Benchmark for K2ReF6 (P-3m1)

Lattice constant c
- calculated, GGA-PBEsol: 4.547 Å
- experiment: 4.546 Å (single crystal, 100 K, single-crystal X-ray diffraction)
- experiment: 4.611 Å (X-ray diffraction)
- experiment: 4.6 Å (trigonal)

Highest zone-center phonon (calculated without LO-TO splitting)
- calculated, r²SCAN: 617 cm⁻¹
- experiment: 624 cm⁻¹ (295 K, Raman spectroscopy)

Volume
- calculated, GGA-PBE: 16.25 Å³/atom
- calculated, r2SCAN+rVV10: 14.42 Å³/atom
- calculated, GGA-PBEsol: 14.93 Å³/atom
- calculated, r²SCAN: 14.9 Å³/atom
- calculated, SevenNet-0+D3(BJ) (machine-learned potential): 15.31 Å³/atom
- experiment: 15.34 Å³/atom (diffraction)